{"compound": "La2Rh2Sn", "space_group": "P4/mbm", "method": "GGA-PBE", "calculated energy band gap [eV]": 0.00}
{"compound": "Cs2OsCl6", "space_group": "Fm-3m", "method": "r2SCAN+rVV10", "formation energy per atom [eV/atom]": -1.56}
{"compound": "DyPd2B", "space_group": "P6_222", "method": "GGA-PBE", "formation energy per atom [eV/atom]": -0.72}
{"compound": "Cs2ZrF6", "space_group": "Fm-3m", "method": "r²SCAN", "D_calc [g/cm^3]": 3.97, "energy relative to competing phases [meV atom⁻¹]": 35, "E_coh [eV/atom]": 5.03}
{"compound": "La2SmNb3O12", "space_group": "I4_1/amd", "method": "a learned potential, Reuss's bound at 300 K, on a structure that the potential relaxed and DFT didn't", "Reuss bulk modulus at 300 K from a machine-learning interatomic potential [GPa]": 120.1}
{"compound": "Y3Te4", "space_group": "R-3m", "method": "GGA-PBE", "D_calc [g/cm^3]": 5.37, "energy relative to competing phases [meV atom⁻¹]": 64, "E_coh [eV/atom]": 4.53, "DOS(EF) [per eV per atom]": 0.28}
{"compound": "Cd2As3I", "space_group": "C2/c", "method": "r2SCAN+D4", "formation energy per atom [eV/atom]": -0.30}
{"compound": "La3Ni8", "space_group": "P-4m2", "method": "r²SCAN", "volume per atom [Å3/atom]": 16.5}
{"compound": "NbV6Ge4As2", "space_group": "P6/mmm", "method": "r²SCAN", "formation energy per atom [eV/atom]": -0.44}
{"compound": "Cs2AgCuO2", "space_group": "C2/m", "system": "gap: HSE06", "method": "the Bethe-Salpeter equation (on r2SCAN's bands)", "Bethe-Salpeter binding energy Eb of the first singlet exciton [eV]": 0.684, "energy offset ΔE of the lowest optically bright exciton from the lowest singlet state [meV]": 184, "ΔEST [meV]": 177.8}
{"compound": "K2LiInF6", "space_group": "Fm-3m", "method": "HSE", "calculated energy band gap [eV]": 7.87}
{"compound": "Ba4Ta2O9", "space_group": "P-3m1", "method": "HSE", "calculated minimum direct band gap [eV]": 5.00, "D_calc [g/cm^3]": 6.95, "energy relative to competing phases [meV atom⁻¹]": 37}
{"compound": "kappa-Co3AlC", "space_group": "Pm-3m", "method": "r²SCAN", "net spin moment [μB per atom]": 0.57}
{"compound": "Tb2BeS4", "space_group": "Pm", "method": "r2SCAN+rVV10", "D_calc [g/cm^3]": 4.74, "energy relative to competing phases [meV atom⁻¹]": 177}
{"compound": "BeCrO3H", "space_group": "P-3m1", "method": "r2SCAN+rVV10", "formation energy per atom [eV/atom]": -2.28}
{"compound": "LaYNiMnO6", "space_group": "Pc", "method": "r²SCAN", "volume per atom [Å3/atom]": 11.2}
{"compound": "Zn3Si2S7", "space_group": "C222_1", "method": "r²SCAN", "volume per atom [Å3/atom]": 20.8}
{"compound": "NaFe2F6", "space_group": "P312", "method": "r2SCAN+U", "volume per atom [Å3/atom]": 13.0}
{"compound": "Lu2NSeF", "space_group": "P3m1", "method": "r²SCAN", "D_calc [g/cm^3]": 9.02, "energy relative to competing phases [meV atom⁻¹]": 104, "E_coh [eV/atom]": 5.93}
{"compound": "NiFe2TiO6", "space_group": "R-3", "method": "r2SCAN+rVV10", "net spin moment [μB per atom]": 0.00}
{"compound": "Mn3CrS3Cl3", "space_group": "C2/m", "method": "GGA-PBE", "volume per atom [Å3/atom]": 21.3}
{"compound": "Ca2Rh5B4", "space_group": "Fmmm", "method": "r²SCAN", "net spin moment [μB per atom]": 0.00}
{"compound": "Mg(OH)2·H2O", "space_group": "Pc", "method": "r2SCAN+rVV10", "net spin moment [μB per atom]": 0.00}
{"compound": "cubic K2LiAlF6", "space_group": "Fm-3m", "method": "r2SCAN, at 300 K with vibrations", "V(300 K) from r2SCAN with phonon contributions [Å3/atom]": 12.36, "measured": "volume 12.06 Å³/atom (diffraction)"}